Calculations on tetragonal MnFeCo6 (space group P4/mmm) with MEAM (force field) yield a VRH shear modulus G of 77.48 GPa, a VRH Young's modulus of 205.9 GPa, a single-crystal elastic constant C11 of 267.4 GPa, a single-crystal elastic constant C12 of 170.3 GPa, a single-crystal elastic constant C13 of 164.8 GPa and a single-crystal elastic constant C33 of 266.6 GPa.
When SrTiO3 (Pm-3m) is measured, the shear modulus is 116.78 GPa (perovskite, 298 K, Hill average of single-crystal elastic constants, ultrasonic pulse), the Young's modulus is 285 GPa, the C11 is 311.6 GPa (cubic perovskite, single crystal, 295 K, resonant ultrasound spectroscopy), the C12 is 102 GPa (single crystal) and the C44 is 120.8 GPa (cubic perovskite, single crystal, 295 K, resonant ultrasound spectroscopy). With GGA-PBE, we obtain for cubic strontium titanium trioxide a VRH shear modulus G of 108.8 GPa, a VRH Young's modulus of 268.8 GPa, a single-crystal elastic constant C11 of 313.0 GPa, a single-crystal elastic constant C12 of 97.71 GPa and a single-crystal elastic constant C44 of 109.5 GPa.
With r2SCAN+D3(BJ), we obtain for cubic aluminum monophosphide (space group Pa-3) (on the lattice of AlAs) a VRH shear modulus G of 52.91 GPa, a VRH Young's modulus of 119.4 GPa, a single-crystal elastic constant C11 of 123.5 GPa, a single-crystal elastic constant C12 of 18.50 GPa and a single-crystal elastic constant C44 of 53.19 GPa.
With PET-OMat-S (machine-learned potential), we obtain for orthorhombic ZrMo3Fe3Sn6 (space group Cmm2) a VRH shear modulus G of 67.23 GPa, a VRH Young's modulus of 169.9 GPa, a Poisson's ratio (Voigt–Reuss–Hill average) of 0.263, a longitudinal sound velocity vl (polycrystalline) of 4.893 km s⁻¹, an isotropic aggregate VS of 2.773 km s⁻¹ and a ΘD (elastic) of 347.8 K.
Calculations on Na3As-type tripotassium arsenide (space group P63/mmc) with DFT-LDA yield a VRH shear modulus G of 8.17 GPa, a VRH Young's modulus of 21.03 GPa, a single-crystal elastic constant C11 of 30.37 GPa, a single-crystal elastic constant C12 of 14.92 GPa and a single-crystal elastic constant C13 of 5.18 GPa.
Calculations on monoclinic ordered Sb2S1.5Se1.5 (space group Pm) with PET-OMAD-S+D3(BJ) (machine-learned potential) yield a VRH shear modulus G of 23.30 GPa, a VRH Young's modulus of 59.20 GPa and a Poisson's ratio (Voigt–Reuss–Hill average) of 0.270.
Calculations on Ta2W2GeSi7 (space group Imm2) with PET-OMat-S (machine-learned potential) yield a VRH shear modulus G of 141.7 GPa, a VRH Young's modulus of 339.2 GPa, a Poisson's ratio (Voigt–Reuss–Hill average) of 0.197, a longitudinal sound velocity vl (polycrystalline) of 6.258 km s⁻¹, an isotropic aggregate VS of 3.844 km s⁻¹ and a ΘD (elastic) of 518.9 K.
Calculations on trigonal HfZrTiN3 (space group P3m1) with PET-OMat-S (machine-learned potential) yield a VRH shear modulus G of 143.2 GPa, a VRH Young's modulus of 359.3 GPa, a single-crystal elastic constant C11 of 419.1 GPa, a single-crystal elastic constant C12 of 138.4 GPa, a single-crystal elastic constant C13 of 168.0 GPa and a single-crystal elastic constant C33 of 404.4 GPa.
With PET-OMAD-S (machine-learned potential), we obtain for L12 Pd3Au a VRH shear modulus G of 39.98 GPa, a VRH Young's modulus of 111.4 GPa, a single-crystal elastic constant C11 of 201.1 GPa, a single-crystal elastic constant C12 of 158.9 GPa, a single-crystal elastic constant C44 of 61.25 GPa and a Poisson's ratio (Voigt–Reuss–Hill average) of 0.393.
With MACE-MPA-0 (machine-learned potential), we obtain for orthorhombic OsTeSe (space group Pmn21) (on the lattice of FeTeSe) a VRH shear modulus G of 80.10 GPa, a VRH Young's modulus of 218.8 GPa, a Poisson's ratio (Voigt–Reuss–Hill average) of 0.366, a longitudinal sound velocity vl (polycrystalline) of 5.676 km s⁻¹, an isotropic aggregate VS of 2.609 km s⁻¹ and a ΘD (elastic) of 329.9 K.
When TlCl (CsCl type, Pm-3m) is measured, the shear modulus is 9.43 GPa (298 K, Hill average from single-crystal constants, ultrasonic pulse). When TlCl (Pm-3m) is measured, the Young's modulus is 25 GPa. With GGA-PBEsol, we obtain for cubic thallium monochloride (space group Fm-3m) a VRH shear modulus G of 7.58 GPa, a VRH Young's modulus of 20.55 GPa, a single-crystal elastic constant C11 of 51.51 GPa, a single-crystal elastic constant C12 of 9.75 GPa and a single-crystal elastic constant C44 of 3.23 GPa.
With PET-MAD-S 1.6 (machine-learned potential), we obtain for monoclinic GaB3P4 (space group Cm) a VRH shear modulus G of 111.5 GPa, a VRH Young's modulus of 263.8 GPa, a Poisson's ratio (Voigt–Reuss–Hill average) of 0.183, a HV (empirical estimate) of 16.83 GPa, a longitudinal sound velocity vl (polycrystalline) of 9.100 km s⁻¹ and an isotropic aggregate VS of 5.668 km s⁻¹.
Calculations on cubic cobalt monogermanide with r²SCAN yield a VRH shear modulus G of 86.79 GPa, a VRH Young's modulus of 224.0 GPa, a single-crystal elastic constant C11 of 276.5 GPa, a single-crystal elastic constant C12 of 129.3 GPa, a single-crystal elastic constant C44 of 96.86 GPa and a Poisson's ratio (Voigt–Reuss–Hill average) of 0.291.
Calculations on rhombohedral ordered Sn0.5Si0.5C (space group R3m) with SevenNet-l3i5 (machine-learned potential) yield a VRH shear modulus G of 91.96 GPa, a VRH Young's modulus of 231.1 GPa, a single-crystal elastic constant C11 of 302.3 GPa, a single-crystal elastic constant C12 of 102.1 GPa, a single-crystal elastic constant C13 of 66.73 GPa and a single-crystal elastic constant C33 of 347.0 GPa.
With SevenNet-l3i5 (machine-learned potential), we obtain for NbMnFe4 (space group P-6m2) a VRH shear modulus G of 73.83 GPa, a VRH Young's modulus of 185.6 GPa, a single-crystal elastic constant C11 of 215.8 GPa, a single-crystal elastic constant C12 of 60.60 GPa, a single-crystal elastic constant C13 of 81.90 GPa and a single-crystal elastic constant C33 of 280.2 GPa.
Calculations on tetragonal CoIrSi4 (space group P4/mmm) with MACE-MPA-0 (machine-learned potential) yield a VRH shear modulus G of 37.18 GPa, a VRH Young's modulus of 103.7 GPa, a single-crystal elastic constant C11 of 229.2 GPa, a single-crystal elastic constant C12 of 102.2 GPa, a single-crystal elastic constant C13 of 153.2 GPa and a single-crystal elastic constant C33 of 217.6 GPa.